Calculated properties

[r2SCANh] monoclinic Cd4 Se6 Si1 (Cc, No. 9): heat of formation = -0.74 eV per atom
[r2SCAN meta-GGA] BaPbTc2O6 (Fm-3m): maximum atomic magnetic moment μ_max = 1.50 μ_B, μ0M = 0.00 T, energy advantage of parallel spin alignment over the best alternative arrangement = -406 meV per magnetic atom
[r2SCAN+rVV10] monoclinic Ag1 I6 Li1 Pd1 (C2, No. 5): cell volume per atom = 31.8 A^3/atom
[r2SCAN+U+rVV10] triclinic Mn2 Ni1 O6 V1 (P1, No. 1) (remark: the magnetic order is undecided): maximum atomic magnetic moment μ_max = 4.00 μ_B, μ0M = 0.59 T, energy advantage of parallel spin alignment over the best alternative arrangement = -10 meV per magnetic atom
[r2SCAN meta-GGA] Cs2KOsO6 (Imm2): maximum atomic magnetic moment μ_max = 0.50 μ_B, μ0M = 0.06 T
[r2SCAN+U, with Eu²⁺ and U = 5 eV] Eu2PO3N (C2/m): lowest-lying empty 4f level position calculated with r2SCAN + Hubbard U = 11.8 eV, top of the occupied 4f states (r2SCAN+U) = 1.2 eV
[DFT (PBE)] Y4Ir7Si6 (Im-3m): cell volume per atom = 16.7 A^3/atom
[HSE06 hybrid DFT] trigonal As2 Ge2 Te10 W5 (P3m1, No. 156): calculated minimum direct energy gap = 1.31 eV
[DFT (PBE)] FeBe2Al2 (I4/mmm): theoretical density = 3.57 g/cc, energy relative to competing phases = 386 meV per atom, cohesive energy (E_coh) = 3.73 eV per atom, electronic DOS g(EF) = 0.40 per eV per atom
[r2SCAN+U] Li2MoO3 (P-1): heat of formation = -2.16 eV per atom
[r2SCAN meta-GGA] ScHfPt2In (P42/mnm): heat of formation = -1.10 eV per atom
[r2SCAN+U] monoclinic Co1 Cs1 F6 (C2/m, No. 12): heat of formation = -1.98 eV per atom
[r2SCAN+rVV10] orthorhombic Br1 Cl1 Ir2 Se2 (Pmc21, No. 26): theoretical density = 8.23 g/cc, cohesive energy (E_coh) = 4.33 eV per atom
[r2SCAN+rVV10] orthorhombic P (Cmmm, No. 65): net magnetic moment μ = 0.00 μB per atom
[r2SCAN+rVV10] hexagonal Br3 Rb1 V1 (P63/mmc, No. 194): net magnetic moment μ = 0.00 μB per atom
[r2SCAN meta-GGA] orthorhombic Ni1 Pd1 Te1 (Pnma, No. 62): cell volume per atom = 16.8 A^3/atom
[HSE06 hybrid DFT] AgCdF3 (R3c): calculated minimum direct energy gap = 3.13 eV
[GW (G₀W₀@r2SCAN)] orthorhombic Ga2 In1 Os1 (Pmn21, No. 31), start: r²SCAN: calculated E_gap = 0.87 eV
[r2SCAN meta-GGA] monoclinic Ba1 Hf1 K2 O4 (P2/c, No. 13): cell volume per atom = 17.3 A^3/atom
[r2SCAN meta-GGA] L12 TaRh3: cell volume per atom = 14.4 A^3/atom [experiment: volume = 14.38 Å³/atom (diffraction)]
[r2SCAN+U] monoclinic Fe2 O7 Sr4 (C2/m, No. 12): maximum atomic magnetic moment μ_max = 3.81 μ_B, μ0M = 0.00 T, energy advantage of parallel spin alignment over the best alternative arrangement = -62.5 meV per magnetic atom
[r2SCAN meta-GGA] tetragonal Ca1 Ge4 Ir4 (I422, No. 97): net magnetic moment μ = 0.00 μB per atom
[HSE06 hybrid DFT] tetragonal Cr1 Cs1 F3 (P4/mmm, No. 123): lowering of the HSE06 energy gap when all spins are set parallel = 1.04 eV, HSE06 band gap Eg for ferromagnetic ordering = 2.25 eV
[HSE06 hybrid DFT] La3SbO4Cl4 (Pmm2): calculated E_gap = 4.77 eV
[DFT (PBE)] hexagonal B2 Os3 Tm1 (P6/mmm, No. 191): theoretical density = 15.78 g/cc, electronic DOS g(EF) = 0.47 per eV per atom
[r2SCAN+U] cubic Ce1 Cs2 I6 Tl1 (Fm-3m, No. 225): heat of formation = -1.55 eV per atom
[r2SCAN+U] double perovskite Ba2MnReO6: cell volume per atom = 13.7 A^3/atom
[r2SCAN+rVV10] Ta2WNiSe (P4/nmm): cell volume per atom = 16.7 A^3/atom
[DFT (PBE)] orthorhombic N2 Na1 V1 (Pna21, No. 33): cell volume per atom = 13.9 A^3/atom
[r2SCAN meta-GGA] Mn2Ir (Cmmm): maximum atomic magnetic moment μ_max = 3.68 μ_B, μ0M = 0.00 T, abs((N_↑ − N_↓)/(N_↑ + N_↓)) at EF = 0.0 %, energy advantage of parallel spin alignment over the best alternative arrangement = -301 meV per magnetic atom
[r2SCAN meta-GGA] CsAgF3 (I4/mcm): maximum atomic magnetic moment μ_max = 0.42 μ_B, μ0M = 0.00 T, energy advantage of parallel spin alignment over the best alternative arrangement = -26.2 meV per magnetic atom
[HSEsol] tetragonal In1 Na1 Te2 (I4/mcm, No. 140): calculated E_gap = 1.34 eV